WC run on γ-titanium monohydride (#131) finished: cell volume per atom = 9.7 Å³/atom
PBE+D3 run on PbZn3Se2Te2 (#8), +2.4% biaxial strain in the (010) plane finished: cell volume per atom = 30.0 Å³/atom
DFT-HSE06 run on Ge3Si (P3m1) finished: calculated lowest direct bandgap = 0.620 eV
rev-vdW-DF2 run on ordered Sn1.5Si0.5C (#156) finished: volumetric mass density = 5.928 g/cm3, mean NN distance = 2.184 Å, lattice constant a = 3.310 Å, c-axis lattice parameter = 12.05 Å, average first-shell bond length around the Sn site = 2.246 Å
PET-OMat-S (machine-learned potential) run on KBe2BO3F2 (#167), -1.2% uniaxial strain along [0001] finished: ΔE vs. the undeformed cell = 0.188 meV/atom, uniaxial stress (tension positive) = -0.397 GPa
PET-OMat-S (machine-learned potential) run on TiV3O8 (#47) finished: Hill shear modulus = 105.2 GPa, Young's modulus (Voigt–Reuss–Hill average) = 272.9 GPa, polycrystalline Poisson's ratio ν (Hill average) = 0.297, longitudinal wave speed cL in a polycrystal = 9.121 km/s, transverse acoustic velocity vT in polycrystalline form = 4.904 km/s, Debye temperature from elastic constants = 746.9 K
PBE+D3 run on In2B4N5As (P3m1) finished: calculated electronic band gap = 0.00 eV
PET-OMat-S (machine-learned potential) run on TaVSi4 (#21) finished: E_f = -0.46 eV/atom
DFT-PBE run on EuTe (europium telluride) (#225), +2% uniaxial strain along [111] finished: magnetization M = 3.49 μB/atom
DFT (LDA) run on HfTi2TaN4 (P3m1) (remark: doubtful: it includes the strain energy of another functional's geometry) finished: E_f = -1.96 eV/atom
DFT-PBE run on hexagonal niobium diboride finished: cell volume per atom = 9.2 Å³/atom
PET-OMAD-S (machine-learned potential) run on rock-salt titanium nitride, -2% biaxial strain in the (001) plane finished: ΔE vs. the undeformed cell = 16.35 meV/atom, mean in-plane normal stress in the tension-positive convention = -14.67 GPa
HSE06@PBE run on SrAg4PbO4 (C2) finished: calculated electronic band gap = 2.92 eV
DFT-PBEsol run on beta-molybdenum monoboride finished: cell volume per atom = 10.2 Å³/atom [experiment: MoB (I41/amd): volume 10.23 Å³/atom (diffraction)]
MACE-MPA-0 (machine-learned potential) run on ordered InP0.5As0.5 (#166) finished: bulk elastic modulus = 70 GPa
SevenNet-l3i5 (machine-learned potential) run on HfGeSiS6 (#3) finished: cell volume per atom = 33.4 Å³/atom